DFT results

compound & symmetry & functional & atomic volume [Å³/atom] & experiment \\
\hline
triclinic NaCr$_2$F$_6$ & #1 & r2SCAN+U & 13.0 & - \\
hexagonal RbVCl$_3$ & #194 & r2SCAN & 25.8 & volume 25.77 Å³/atom (diffraction) \\
2H-MoS$_2$ & - & r2SCAN+rVV10 & 18.1 & volume 17.86 Å³/atom (diffraction) \\
trigonal Cs$_2$Al$_2$Sb$_2$O$_7$ & #164 & r2SCAN+rVV10 & 19.1 & - \\
rhombohedral LiMgF$_3$ & #161 & HSE06 & 10.0 & - \\
C8P4S3 & Cm & r2SCAN+rVV10 & 18.6 & - \\
scheelite-type NaTcO$_4$ & - & r2SCAN & 13.7 & - \\
tetragonal Ni$_2$Au$_7$Ga$_3$ & #123 & r2SCAN & 15.5 & - \\